Computed values

At the HSE06 hybrid DFT level, Ga2 In1 P2 Sb1 (Imm2) (-2.25% [010] uniaxial strain) (remark: without LO-TO splitting) shows a highest-frequency Γ mode without LO–TO splitting of 346 1/cm. According to MACE-MPA-0 (machine-learned potential), Cu3 Rb1 S1 Se1 (P3m1) (remark: without LO-TO splitting) has a highest-frequency Γ mode without LO–TO splitting of 392 1/cm. According to DFT (PBEsol), Al1 Fe2 Ge1 (Fm-3m) (remark: without LO-TO splitting) has a highest-frequency Γ mode without LO–TO splitting of 357 1/cm. According to DFT-LDA, Ag1 S1 Se1 Y1 (R3m) (remark: without LO-TO splitting) has a highest-frequency Γ mode without LO–TO splitting of 248 1/cm. At the r2SCAN meta-GGA level, As1 Mg1 O3 (R-3) (remark: without LO-TO splitting) shows a highest-frequency Γ mode without LO–TO splitting of 690 1/cm. According to r2SCAN meta-GGA, CrB-type niobium monoboride (Cmcm) (+0.8% equibiaxial strain in (001)) (remark: without LO-TO splitting) has a highest-frequency Γ mode without LO–TO splitting of 617 1/cm. At the DFT (PBEsol) level, γ-H2CdO2 (+3% equibiaxial strain in (001)) (remark: without LO-TO splitting) shows a highest-frequency Γ mode without LO–TO splitting of 3631 1/cm. In the lab, unstrained H2CdO2 (P-3m1) shows a highest zone-centre phonon of 3607 cm⁻¹ (powder, infrared absorption). According to r2SCAN meta-GGA, Ag2 Ga2 S3 Te1 (C2) (+1.5% (010) biaxial strain, out-of-plane dimension fixed) (remark: without LO-TO splitting) has a highest-frequency Γ mode without LO–TO splitting of 327 1/cm. At the DFT (PBEsol) level, MgYInCu (F-43m) (remark: without LO-TO splitting) shows a highest-frequency Γ mode without LO–TO splitting of 213 1/cm. At the r2SCAN meta-GGA level, CrB-type scandium monosilicide (remark: without LO-TO splitting) shows a highest-frequency Γ mode without LO–TO splitting of 394 1/cm. According to DFT (PBEsol), Au2 Ga1 In1 Te4 (I-4) (external pressure of 8 GPa) (remark: without LO-TO splitting) has a highest-frequency Γ mode without LO–TO splitting of 234 1/cm. According to DFT-LDA, O6 Si2 Ti1 (P-31m) (remark: without LO-TO splitting) has a highest-frequency Γ mode without LO–TO splitting of 825 1/cm. According to DFT (PBEsol), Hg1 Pb3 Se3 Te1 (R3m) (external pressure of 8 GPa) (remark: without LO-TO splitting) has a highest-frequency Γ mode without LO–TO splitting of 162 1/cm. According to HSE06 hybrid DFT, Cd1 Ir1 Sr2 (Cm) (remark: without LO-TO splitting) has a highest-frequency Γ mode without LO–TO splitting of 173 1/cm. At the DFT (PBEsol) level, cubic cadmium(II) fluoride (-0.75% [111] uniaxial strain) (remark: without LO-TO splitting) shows a highest-frequency Γ mode without LO–TO splitting of 306 1/cm. Experimentally, unstrained CdF2 (Fm-3m) has a highest zone-centre phonon of 315 cm⁻¹ (300 K, Raman scattering). At the DFT (PBEsol) level, Pb5 Se3 Te2 (Immm) (remark: without LO-TO splitting) shows a highest-frequency Γ mode without LO–TO splitting of 137 1/cm. According to SevenNet-0 (machine-learned potential), Al1 In2 Zr1 (I-4m2) (remark: without LO-TO splitting) has a highest-frequency Γ mode without LO–TO splitting of 207 1/cm. According to rigid-ion Morse (force field), Ge1 Mg1 O6 Sc2 (P-3m1) (-1.6% equibiaxial strain in (0001)) (remark: without LO-TO splitting) has a highest-frequency Γ mode without LO–TO splitting of 935 1/cm. At the r2SCAN meta-GGA level, Te1 Ti2 (P6_3/mmc) (remark: without LO-TO splitting) shows a highest-frequency Γ mode without LO–TO splitting of 321 1/cm. According to PET-MAD-S 1.6 (machine-learned potential), Mg1 Pb1 S1 Se1 (I4_1md) (cell parameters taken from MgCdSeS) (remark: without LO-TO splitting) has a highest-frequency Γ mode without LO–TO splitting of 323 1/cm. At the HSEsol level, Ga3 N1 Sb2 (I-4m2) (remark: without LO-TO splitting) shows a highest-frequency Γ mode without LO–TO splitting of 390 1/cm. At the r2SCAN meta-GGA level, NiAgCu2 (I-4m2) (remark: without LO-TO splitting) shows a highest-frequency Γ mode without LO–TO splitting of 242 1/cm. At the SG4 level, InGaAsSb (Pmm2) (remark: without LO-TO splitting) shows a highest-frequency Γ mode without LO–TO splitting of 232 1/cm. At the PET-OMAD-S (machine-learned potential) level, Ag3NbS4 (I-43m) (remark: without LO-TO splitting) shows a highest-frequency Γ mode without LO–TO splitting of 383 1/cm.